DFT results

DFT-LDA run on In2GaAsSb2 (P-4m2), at 6 GPa finished: volume = 27.1 Å³ per atom
DFT-LDA run on MnAg2AuS4 (I-42m), +1% biaxial strain in the (001) plane, other dimensions held finished: density of states within about 0.2 eV of the Fermi level = 0.479 states/eV per atom, spin polarisation near the Fermi level = 63.03 %, largest spin moment on one atom = 2.322 μB
DFT (PBEsol) run on Zn2Ni3In (R-3m) finished: bulk modulus = 124 GPa
HSE06 hybrid DFT run on Ni2AuCu3 (P4/mmm, No. 123) finished: density of states within about 0.2 eV of the Fermi level = 0.244 states/eV per atom, shear modulus (Hill average) = 45.39 GPa, Young's modulus (Hill average) = 124.1 GPa, elastic constant C11 = 168.1 GPa, elastic constant C12 = 153.8 GPa, elastic constant C13 = 143.9 GPa
r²SCAN+SOC run on SmIrPt (Imma, No. 74) finished: density of states within about 0.2 eV of the Fermi level = 1.236 states/eV per atom, largest spin moment on one atom = 5.251 μB, largest orbital moment on one atom, in size = 0.609 μB
DFT (PBEsol) run on BeZn3SeTe2S (Pmm2, No. 25) finished: volume = 22.7 Å³ per atom
HSE06 hybrid DFT run on LiY2O3H (Immm, No. 71) finished: mean electron effective mass = 0.53 electron masses
HSE06 hybrid DFT run on ScSbO4 (Cmmm, No. 65), uniaxially strained by +1.6% along [010] finished: calculated band gap = 3.41 eV
PET-OMat-S (machine-learned potential) run on Sr2NiO3 (Immm, No. 71) (remark: without LO-TO splitting) finished: highest zone-center phonon frequency = 512 cm⁻¹
PBEsol+SOC run on Y4PSb3 (Cmmm), on the lattice of Sc4PSb3 finished: density of states within about 0.2 eV of the Fermi level = 0.170 states/eV per atom
HSE06 hybrid DFT run on Bi2S3 (bismuth sulfide) (R-3c, No. 167), uniaxially strained by +0.8% along [0001] finished: volume = 28.0 Å³ per atom [experimental value: unstrained Bi2S3 (Pnma): volume = 25.11 Å³/atom (diffraction)]
rev-vdW-DF2 run on trigonal selenium (P3121, No. 152), sheared by +2.25% between the [0001] and [1-100] axes finished: energy relative to the unstrained cell = 1.164 meV/atom, shear stress = 0.662 GPa
PET-MAD-S 1.6 (machine-learned potential) run on BaSi2 (barium disilicide) (I41/amd, No. 141) finished: formation energy = -0.40 eV per atom [experimental value: BaSi2 (Pnma): formation enthalpy = -36.6 kcal/mol (298 K)]
QSGW run on wurtzite aluminum arsenide (P63mc, No. 186) finished: calculated band gap = 2.70 eV [experimental value: AlAs (zincblende, F-43m): band gap = 2.13 eV (300 K, indirect)]
r²SCAN+D3(BJ)-ATM run on CaIn2Se4 (Fd-3m, No. 227) finished: mean electron effective mass = 0.17 electron masses
HSE06 hybrid DFT run on ordered Sn0.25Si0.25Ge0.5 (R3m, No. 160), (0001)-plane biaxial strain: -1.5% (remark: doubtful) finished: calculated smallest direct gap = 0.348 eV
HSE06 hybrid DFT run on Mg3BN3 (magnesium boron nitride) (P4/mmm, No. 123), sheared by +2.4% between the [110] and [001] axes finished: calculated band gap = 1.29 eV
DFT (PBEsol) run on AgSn (P2/m, No. 10) finished: mean distance from the Ag site to its 12 nearest neighbours = 3.098 Å
DFT (PBEsol) run on Al4BNAs4 (R3m, No. 160), at the lattice parameters of Al4BNP4 finished: density of states within about 0.2 eV of the Fermi level = 0.078 states/eV per atom
MACE-MPA-0 (machine-learned potential) run on MgRuGa (Pmmm) finished: volume = 18.7 Å³ per atom
r²SCAN+SOC run on ordered SnS0.2Se0.6Te0.2 (R3m, No. 160) finished: calculated band gap = 0.15 eV
DFT-LDA run on ordered In0.2Al0.8N (Imm2, No. 44) finished: calculated smallest direct gap = 2.439 eV [experimental value: In0.2Al0.8N (alloy, P63mc): band gap = 4.24 eV (film, along c, 300 K, spectroscopic ellipsometry)]
PET-MAD-S 1.6 (machine-learned potential) run on TiPt4Al (Cmmm, No. 65), (001)-plane biaxial strain: +2% finished: energy relative to the unstrained cell = 7.505 meV/atom, mean in-plane stress, positive in tension = 3.847 GPa
PET-OMat-S (machine-learned potential) run on Ta2FeCoPt4 (Cmmm), on the lattice of Ta2FeCoNi4 (remark: without LO-TO splitting) finished: highest zone-center phonon frequency = 323 cm⁻¹